Q: What does PBEsol give for Zn2SeTe (R3m)?
A: The elastic stiffness constant C13 is 33.55 GPa, the elastic stiffness constant C33 is 104.4 GPa, the elastic stiffness constant C44 is 22.38 GPa, the ν_H is 0.302, the aggregate compressional wave velocity V_P is 4.037 km s⁻¹ and the isotropic aggregate V_S is 2.150 km s⁻¹.

Q: What does MACE-MPA-0+D3(BJ) (machine-learned potential) give for Mg2GeSiO6 (R3) (-2.4% biaxial strain in the (0001) plane)?
A: The volume is 9 Å^3/atom.

Q: What does rVV10 give for Al₄TeSeS₂ (P3m1)?
A: The formation energy from the elements is -0.7 eV/atom.

Q: What does GFN1-xTB (tight binding) give for 15R-carborundum (+1.5% biaxial strain parallel to (0001))?
A: The calculated minimum direct band gap is 3.123 eV.
Measurements on unstrained SiC (3C, F-43m) find a smallest direct gap of 6.0 eV (298 K).

Task: estimate the PBEsol result for Ge2Sn2S3Se (Cm).
Answer: volume 22 Å^3/atom

Q: What does LDA give for Ge₂SiN₄ (P2₁/m) (-1.5% biaxial strain parallel to (001))?
A: The strain-induced change in total energy is 6.599 meV atom⁻¹ and the avg. in-plane stress (+ = tension) is -6.356 GPa.

Q: What does r2SCAN+D3(BJ) give for tellurium (Pm-3m)?
A: The bulk modulus B_0 is 57 GPa.
When Te (P3121) is measured, the bulk modulus is 23 GPa (measurement temperature between 1 and 300 K).

Q: What does MACE-MPA-0 (machine-learned potential) give for SnZr2GeO8 (P-4m2)?
A: The volume is 11 Å^3/atom.

Q: What does PBEsol give for scheelite-type sodium rhenate(VII) ((001) in-plane biaxial strain of +3.6%, no out-of-plane cell relaxation)?
A: The lowest zone-centre optic mode frequency (negative when imaginary) is 62.52 cm^-1, the mean clamped-ion dielectric constant is 2.924, the static refractive index n(0) averaged over directions is 1.710 and the Δn (n_e − n_o) is 0.071.

Q: What does PBE give for YSc2GaN4 (Cm) (remark: doubtful)?
A: The electron band mass is 0.34 m0.

Q: What does r²SCAN give for Nb₂HfSr₃O₉ (P4/mmm)?
A: The volume is 13 Å^3/atom.

Q: What does HSE06 give for Sn₂LaKO₆ (P4/mmm)?
A: The calculated band gap is 3.1 eV.

Task: estimate the PBEsol result for MoWO₆ (P2₁) (uniaxial strain ε = +2% along [100]) (remark: doubtful).
Answer: electron band mass 0.42 m0

Task: estimate the HSE06 result for thallium monotelluride (I4/mcm).
Answer: calculated band gap 0.0 eV

Q: What does LDA give for HgNiF₃ (Pm-3m) (ferromagnetic configuration)?
A: The total magnetic moment per atom is 0.4 μB per atom.

Task: estimate the PBE result for Al₂BAs₃ (P3m1).
Answer: mass density 3.940 g cm⁻³, mean nearest-neighbor separation 2.284 Å, unit-cell parameter a 3.839 Å, cell parameter along the c axis 9.561 Å and avg. NN distance at the Al site (4 neighbors) 2.423 Å

Q: What does PBEsol give for diniobium pentoxide (Pmm2) (-1.6% biaxial strain parallel to (010))?
A: The volume is 12 Å^3/atom.
Measurements on unstrained Nb2O5 (C2/c) find a volume of 11.91 Å³/atom (diffraction).

Task: estimate the LDA result for Sn₅CdS₆ (Pm).
Answer: electron band mass 0.36 m0

Q: What does GFN1-xTB (tight binding) give for MoWSe₄ (P-6m2) (uniaxial strain ε = -0.75% along [0001])?
A: The volume is 19 Å^3/atom.

Task: estimate the MACE-MPA-0 (machine-learned potential) result for Mg₃Pb₂As₂O₂ (I4/mmm).
Answer: bulk modulus B_0 60 GPa

Q: What does PBE+D3(BJ) give for Hg₆S₅Se (P-4m2) (remark: doubtful)?
A: The elastic stiffness constant C44 is 19.57 GPa, the ν_H is 0.397, the aggregate compressional wave velocity V_P is 3.086 km s⁻¹, the isotropic aggregate V_S is 1.274 km s⁻¹ and the Debye temperature from elastic constants is 143.6 K.

Task: estimate the PBEsol result for tetragonal silver mercuric iodide (remark: doubtful).
Answer: ε_s 9

Task: estimate the LDA result for CdGe2Cl6 (P-3m1).
Answer: modulus of rigidity (Hill average) 12.03 GPa, Young's modulus E in the Hill approximation 31.29 GPa, elastic stiffness constant C11 56.15 GPa, elastic stiffness constant C12 21.24 GPa and elastic stiffness constant C13 16.54 GPa

Task: estimate the PBEsol result for IrNi2Si6 (I4/mmm) (at 4.5 GPa).
Answer: DOS within ~0.2 eV of E_F 0.176 states/eV per atom